Calculated properties

- orthorhombic lutetium cobalt carbide (LuCoC<sub>2</sub>) (space group Amm2): DFT-HSE06 Debye temperature 495 K; vs measured: Debye temperature = 444 K (orthorhombic CeNiC2-type, calorimetric, low temperature specific heat)
- CoSb2O6 (space group P42/mnm): r2SCANh Debye temperature 588 K
- cubic Mg<sub>2</sub>Pb (dimagnesium plumbide) (space group Fm-3m): PBE0 Debye temperature 271 K; vs measured: Debye temperature = 275 K (from elastic constants, from measured elastic constants)
- ZnTe (zinc telluride): r2SCAN0 Debye temperature 234 K; vs measured: Debye temperature = 225.3 K (from elastic constants, ultrasonic elastic constants at low temperature)
- trigonal europium zinc phosphide (EuZn<sub>2</sub>P<sub>2</sub>) (space group P-3m1): r2SCAN0 Debye temperature 364 K
- AlB2-type TaB2 (space group P6/mmm): DFT-HSE06 Debye temperature 664 K; vs measured: Debye temperature = 545 K
- tetragonal BaMn<sub>2</sub>As<sub>2</sub> (barium manganese arsenide) (space group I4/mmm): r2SCANh Debye temperature 262 K; vs measured: Debye temperature = 246 K (tetragonal ThCr2Si2-type, calorimetric, low-temperature heat capacity)
- rock-salt lanthanum mononitride (space group Fm-3m): HSE06+D3 Debye temperature 434 K; vs measured: Debye temperature = 300 K (calorimetric)
- chalcopyrite cadmium tin diarsenide (space group I-42d): r2SCAN0 Debye temperature 249 K; vs measured: Debye temperature = 223 K (from elastic constants)
- hcp yttrium: r2SCANh Debye temperature 274 K; vs measured: Debye temperature = 214 K (298 K, calorimetric)
- matlockite-type barium chlorofluoride (space group P4/nmm): PBE0 Debye temperature 241 K
- tetragonal strontium gold silicide (SrAuSi<sub>3</sub>) (space group I4mm): B3LYP Debye temperature 304 K; vs measured: Debye temperature = 410 K (BaNiSn3 type, polycrystal, calorimetric, specific heat)
- chalcopyrite silver gallium disulfide (space group I-42d): HSEsol Debye temperature 269 K; vs measured: Debye temperature = 255 K
- yttrium aluminum garnet (Y<sub>3</sub>Al<sub>5</sub>O<sub>12</sub>): r2SCANh Debye temperature 753 K; vs measured: Debye temperature = 754 K (cubic, single crystal)
- orthorhombic Mn<sub>2</sub>SiO<sub>4</sub> (dimanganese silicate) (space group Pnma): HSEsol Debye temperature 532 K; vs measured: Debye temperature = 535.2 K (olivine, single crystal, 298 K, from elastic constants, Hill average of single-crystal constants, resonance)
- ZrSiS (space group P4/nmm): PBE0 Debye temperature 585 K